First-principles data

Within DFT-r2SCAN, K$_2$CaH$_3$F (space group #71) (+1% biaxial strain parallel to (001), zero out-of-plane strain) is found to have an energy relative to the unstrained cell of 0.899 meV/atom and a mean in-plane stress, positive in tension of 0.725 GPa.
Y$_3$ZnAlIn (space group #139) was studied in DFT-HSE06, where its theoretical band gap equals 0.0 eV.
Ti$_2$Co (space group #140) was studied in PET-OMat-S (machine-learned potential), where its formation energy equals -0.3 eV per atom.
Within PBEsol+DMFT, FeCo$_2$Sb (space group #139) (-1.5% biaxial strain parallel to (001), zero out-of-plane strain) is found to have a theoretical band gap of 0.0 eV.
Within MACE-MPA-0+D3(BJ) (machine-learned potential), Sr$_2$ScBiO$_6$ (space group #148) is found to have a formation energy of -2.7 eV per atom.
AgCuGa$_2$Se$_4$ (space group #121) (at the lattice parameters of AgCuAl$_2$Se$_4$) was studied in PET-MAD-S 1.6+D3(BJ) (machine-learned potential) (remark: without LO-TO splitting), where its highest zone-center phonon frequency equals 260 cm⁻¹.
Experimentally, unstrained VB (Cmcm) has a band gap of 0 eV (metallic, no gap). Within vdW-DF3-opt2, CrB-type VB (space group Cmcm) (+2.4% biaxial strain in the (100) plane) is found to have a theoretical band gap of 0.0 eV.
CsKNaSb (space group P-3m1) (-4.5% uniaxial strain along [11-20]) was studied in DFT-r2SCAN, where its theoretical smallest direct gap equals 0.777 eV.
Within rVV10, Ir$_4$Se$_3$SF$_4$ (space group #160) is found to have a formation energy of -0.8 eV per atom.
Within DFT-PBEsol, Cs$_2$Ag$_2$Si$_3$C (space group #25) (remark: doubtful) is found to have a mean electronic relative permittivity of 5.311 and a long-wavelength refractive index (mean over directions) of 2.304.
Within DFT-r2SCAN, SrPd$_2$Au (space group #166) is found to have a volume of 23 Å³ per atom.
Nb$_2$Fe$_3$Sn$_2$ (space group #160) was studied in DFT-r2SCAN (remark: without LO-TO splitting), where its highest zone-center phonon frequency equals 292 cm⁻¹.
Within SevenNet-l3i5 (machine-learned potential), Zr3TaC (space group Pm-3m) is found to have a formation energy of -0.1 eV per atom.
In the lab, FeB2 (P6/mmm) shows a volume of 8.12 Å³/atom (diffraction). FeB2 (space group Pmmn) was studied in DFT (LDA), where its volume equals 7 Å³ per atom.
Within DFT-r2SCAN, ZrMo$_5$Ge$_2$ (space group #115) is found to have a density of 9.459 g/cm³, a mean distance to the nearest neighbour of 2.558 Å, a lattice constant a of 5.013 Å, a lattice constant c of 5.004 Å and a mean distance from the Zr site to its 14 nearest neighbours of 2.921 Å.
When Zn2TiO4 (spinel, Fd-3m) is measured, the density is 5.295 g/cm³ (X-ray density). zinc orthotitanate (Zn$_2$TiO$_4$) (space group #12) was studied in DFT-r2SCAN, where its density equals 5.112 g/cm³, its mean distance to the nearest neighbour equals 1.916 Å, its lattice constant a equals 10.53 Å, its lattice constant b equals 3.073 Å, its lattice constant c equals 5.193 Å and its β of the conventional cell equals 110.2 °.